{"compound": "Cs1 O5 Te1 V1", "space_group": "P21/c", "method": "r2SCAN+rVV10", "ΔE_f [eV per atom]": -2.0}
{"compound": "Ca5 Ge3 Y1", "space_group": "Cccm", "method": "r2SCAN", "ΔE_f [eV per atom]": -0.7}
{"compound": "MgAl6GeP8", "space_group": "Pm", "method": "r2SCAN", "ΔE_f [eV per atom]": -0.6}
{"compound": "Mg32 S6 Se25 Te1", "space_group": "P3m1", "method": "r2SCAN", "ΔE_f [eV per atom]": -1.5}
{"compound": "Al1 Li1 Nd4 O8", "space_group": "Cmmm", "method": "r2SCAN", "ΔE_f [eV per atom]": -3.4}
{"compound": "Cu2 Te1", "space_group": "C2/m", "experiment": "Cu2 Te1 (phase not stated): formation enthalpy -10 kcal/mol (298 K)", "method": "r2SCAN", "ΔE_f [eV per atom]": -0.1}
{"compound": "Ga1 S1", "space_group": "Pnnm", "experiment": "Ga1 S1 (P63/mmc): formation enthalpy -46.4 kcal/mol (298 K, combustion calorimetry)", "method": "r2SCAN", "ΔE_f [eV per atom]": -0.7}
{"compound": "S1 Sb1 Se2 Zn1", "space_group": "P-3m1", "method": "r2SCAN+rVV10", "ΔE_f [eV per atom]": -0.4}
{"compound": "BaBiInWO6", "space_group": "P21/m", "method": "r2SCAN", "ΔE_f [eV per atom]": -2.1}
{"compound": "Cu1 La1 Se3 Sr1", "space_group": "Pnma", "method": "r2SCAN", "ΔE_f [eV per atom]": -1.8}
{"compound": "Se1 Te1 W1", "space_group": "P-6m2", "method": "r2SCAN+rVV10", "ΔE_f [eV per atom]": -0.3}
{"compound": "hexagonal Al4SiC4", "method": "r2SCAN", "ΔE_f [eV per atom]": -0.2}
{"compound": "B6 Bi4 O15", "space_group": "C2/c", "method": "r2SCAN", "ΔE_f [eV per atom]": -2.1}
{"compound": "Al3 Cu2 I2 Li3 Se6", "space_group": "I-43m", "method": "r2SCAN+rVV10", "ΔE_f [eV per atom]": -1.0}
{"compound": "ordered In0.5Al1.5S3", "space_group": "R3m", "method": "HSE06+D3", "ΔE_f [eV per atom]": -1.1}
{"compound": "Al2 Cs1 Sb2 Te2 Y1", "space_group": "P-3m1", "method": "r2SCAN+rVV10", "ΔE_f [eV per atom]": -0.8}
{"compound": "Cu1 In1 P4 Si4", "space_group": "P1", "method": "r2SCAN", "ΔE_f [eV per atom]": -0.2}
{"compound": "S2 Sn1 Ta1", "space_group": "R-3m", "method": "r2SCAN+rVV10", "ΔE_f [eV per atom]": -0.9}
{"compound": "O4 Rh1 V1", "space_group": "I41md", "method": "r2SCAN", "ΔE_f [eV per atom]": -1.8}
{"compound": "Al3 C4 Zr2", "space_group": "P63/mmc", "method": "r2SCAN", "ΔE_f [eV per atom]": -0.6}
{"compound": "Ba2 Si1", "space_group": "Fm-3m", "experiment": "Ba2 Si1 (Pnma): formation enthalpy -107 kJ/mol (powder, Knudsen effusion vapour pressures)", "method": "HSE06", "ΔE_f [eV per atom]": -0.4}
{"compound": "B1 C1 U1", "space_group": "Cmcm", "method": "PBEsol", "ΔE_f [eV per atom]": -0.4}
{"compound": "KNiIO6", "space_group": "P312", "method": "r2SCAN+U", "ΔE_f [eV per atom]": -0.9}
{"compound": "Ba2PtH4", "space_group": "I4/mmm", "method": "r2SCAN+rVV10", "ΔE_f [eV per atom]": -0.7}
{"compound": "MgPtSc8Te8", "space_group": "R-3", "method": "r2SCAN", "ΔE_f [eV per atom]": -1.3}
{"compound": "Al4 Ba6 Ir1 O15 Sc1", "space_group": "Pc", "method": "r2SCAN", "ΔE_f [eV per atom]": -3.0}
{"compound": "Co1 Sn2 Y3 Zr3", "space_group": "P-62m", "method": "r2SCAN", "ΔE_f [eV per atom]": -0.5}
{"compound": "Ca3 O1 Si1", "space_group": "R-3", "method": "HSE06", "ΔE_f [eV per atom]": -1.2}
{"compound": "Ag1 Au1 Mg4 Rh2 Sb4", "space_group": "I-4", "method": "r2SCAN+rVV10", "ΔE_f [eV per atom]": -0.5}
{"compound": "Co1 Cu3 Si9 Th7", "space_group": "P-6", "method": "r2SCAN", "ΔE_f [eV per atom]": -0.6}
{"compound": "Pb2NiF6", "space_group": "P-3m1", "method": "r2SCAN+U+rVV10", "ΔE_f [eV per atom]": -2.5}
{"compound": "HfSnO3", "space_group": "R-3", "method": "r2SCAN", "ΔE_f [eV per atom]": -2.7}